Computed values

DFT (PBE) run on Hf3Sn3N8 [P-6], at 10 GPa finished: volume = 15.4 Å³ per atom
DFT (PBE) run on Ta3NbCr2N6 [Pm], no spin finished: volume = 10.7 Å³ per atom
DFT-LDA run on Tl2SnTe3 [C2/m] finished: volume = 33.2 Å³ per atom
MACE-MPA-0 (machine-learned potential) run on Sr3Sb4 [Fdd2] finished: volume = 35.1 Å³ per atom
DFT (PBE) run on HfNi12Ga3 [P4/mmm] finished: volume = 11.8 Å³ per atom
MACE-MPA-0 (machine-learned potential) run on ilmenite zinc metastannate finished: volume = 11.9 Å³ per atom
DFT (PBE) run on PtAuIn4 [R-3m], +2.25% biaxial strain in the (0001) plane finished: volume = 24.3 Å³ per atom
r2SCAN meta-GGA run on rock-salt tin antimonide finished: volume = 28.9 Å³ per atom [measured: volume 28.79 Å³/atom (diffraction)]